First-principles data

Al1 O3 Sc1 (#161) | DFT-PBE | E_f: -3.21 eV/atom
N2 Nb1 Ta1 (#187) | DFT-PBE | E_f: -1.17 eV/atom
Mo1 S1 Se3 W1 (#31) | DFT (LDA) (remark: doubtful: it includes the strain energy of another functional's geometry) | E_f: -0.76 eV/atom
Ga1 In1 S3 (#9) | PBE+D3(BJ) (remark: doubtful: it includes the strain energy of another functional's geometry) | E_f: -0.68 eV/atom
Al1 Ga1 N2 (#156) | PBE+D3(BJ) (remark: doubtful: it includes the strain energy of another functional's geometry) | E_f: -0.94 eV/atom
δ′-Ti2N (#141) | PET-OMat-S (machine-learned potential) | E_f: -1.35 eV/atom [experiment: Ti2N (P42/mnm): formation enthalpy = -397.4 kJ/mol (handbook value quoted as experimental)]
Cd1 Pd1 Ti1 Zn1 (#25) | DFT-PBE (remark: doubtful: it includes the strain energy of another functional's geometry) | E_f: -0.19 eV/atom
As3 Ga5 Sb2 (#8) | DFT-PBE | E_f: -0.25 eV/atom
As3 In6 P2 Sb1 (#157) | DFT-PBE (remark: doubtful: it includes the strain energy of another functional's geometry) | E_f: -0.19 eV/atom
α-cristobalite SiO2 (#92) | WC (remark: doubtful: it includes the strain energy of another functional's geometry) | E_f: -2.77 eV/atom [experiment: formation enthalpy = -908.3 kJ/mol (298 K)]
NiAl4 (R-3m) | DFT (LDA) (remark: doubtful: it includes the strain energy of another functional's geometry) | E_f: -0.17 eV/atom
As3 Ga2 In2 Sb1 (#160) | DFT-PBE | E_f: -0.23 eV/atom